Calculated properties

Formula	Symmetry	System	Method	Remark	Result	measured
tetragonal Y2Pt2Bi	P4/mbm, no. 127	-	AM05	doubtful	density of states within about 0.2 eV of the Fermi level 0.412 states/eV per atom	-
MnCoPt2Ni2	P2/m	(001) surface, 19.0 Å film	PBEsol+SOC	-	net magnetic moment 1.19 μB/atom	-
tetragonal TaNb4Se4	I4/m, no. 87	-	r2SCAN	-	volume 18.9 Å³/atom	-
trigonal HfPd3Ga2	P-3m1, no. 164	neutral gallium monovacancy (next to 3 Ga, 3 Hf and 8 Pd), 36-atom simulation cell	r2SCAN	-	density of states within about 0.4 eV of the Fermi level 0.418 states/eV per atom	-
rhombohedral YAgAl4Ge2	R-3m, no. 166	-	HISS	-	density of states within about 0.2 eV of the Fermi level 0.152 states/eV per atom	-
monoclinic LaY2AlC	P2/m, no. 10	zirconium substitutional on lanthanum, 1 in every 6 substituted	r2SCAN	-	lattice constant a 4.907 Å; lattice constant b 4.906 Å; lattice constant c 5.085 Å; mean distance from the doped site to its 2 nearest neighbours 2.284 Å; change in volume per atom -2.664 %	-
cubic Ba2PtInO6	Fm-3m, no. 225	-	SCAN+rVV10	-	density of states within about 0.4 eV of the Fermi level 0.572 states/eV per atom	-
hexagonal MnAu3(0001) surface	P6_3/mmc, no. 194	4.7 Å thick layer	optPBE-vdW	not the ground state; doubtful	spin polarisation near the Fermi level -27.47 %	-
monoclinic ordered Hf0.5Ti0.5Te2	P2/m, no. 10	tantalum substitutional on hafnium, 1 in every 4 substituted	SG4	-	density of states within about 0.4 eV of the Fermi level 0.515 states/eV per atom	-
tetragonal HfPt8	I4/mmm, no. 139	-	r2SCAN	-	density of states within about 0.4 eV of the Fermi level 0.819 states/eV per atom	-
rhombohedral MgPb2Sn2S5(11-20) surface	R3m, no. 160	6.0 Å thick layer	MACE-MPA-0 (machine-learned potential)	-	surface energy 0.36 J/m2	-
tetragonal Sr4IrAu(101) surface	P4/mmm, no. 123	16.9 Å thick layer	r2SCAN	-	mean distance to the nearest neighbour 3.115 Å; distance between the film's outermost nuclei 15.42 Å; shortest distance between two atoms 2.977 Å	-
tetragonal MoRu2Ni	P4/mmm, no. 123	neutral molybdenum antisite on the nickel site, 32-site supercell, all Δμ = 0 relative to the elemental phases	PBEsol	-	formation energy 0.76 eV	-
tetragonal Ba2Au4AgSi3	P-4m2, no. 115	neutral silver antisite on the gold site (site 2 of 3), 30-atom simulation cell	r2SCAN	-	mean outward shift of the defect site's first shell of neighbours 0.087 Å; largest shift of a host atom 0.140 Å	-
Sn4Ge4TeSSe6	Pm	-	SevenNet-l3i5 (machine-learned potential)	-	volume 26.5 Å³/atom	-
monoclinic WGeAs(010) surface	C2/m, no. 12	8.1 Å thick layer	HSE06	doubtful	work function 4.92 eV	-
trigonal In2Al6AsSb7	P3m1, no. 156	lead substitutional on indium (next to 3 As and 1 Sb), 1 in every 6 substituted	v2-sregTM	doubtful: the moment doesn't fit the electron count, so bands are partly filled on this k-mesh	net spin moment of the cell 0.684 μB; largest spin moment on one atom 0.021 μB	-
tetragonal TiTa3Mo4	P4/mmm, no. 123	neutral tantalum monovacancy (site 2 of 3), 32-atom simulation cell	HSE06	-	density of states within about 0.4 eV of the Fermi level 0.785 states/eV per atom	-
monoclinic AgHgPS4	Pc, no. 7	neutral phosphorus antisite on the mercury site, 28-site supercell, all Δμ = 0 relative to the elemental phases	PBEsol	-	formation energy 1.94 eV	-
monoclinic Zr6MoWN12	Cm, no. 8	-	PET-OMat-S (machine-learned potential)	-	volume 12.6 Å³/atom	-
antiferrodistortive strontium titanium trioxide	-	magnesium substitutional on titanium, 1 in every 8 substituted	r2SCAN	-	calculated widest gap near the Fermi level 2.244 eV; calculated gap between filled and empty levels 0.000 eV	undoped SrTiO3 (perovskite, I4/mcm): band gap = 3.26 eV (single crystal, 3 K, optical absorption)
monoclinic copper diphosphide(001) surface	P2_1/c, no. 14	10.3 Å thick layer	MACE-MPA-0 (machine-learned potential)	-	surface energy 0.88 J/m2	-
Cs2LiMnO4	Cmc21	-	r2SCAN	-	largest spin moment on one atom 1.548 μB	-
tetragonal Ti2Pd2In	P4/mbm, no. 127	-	HISS	-	calculated band gap 0.00 eV	-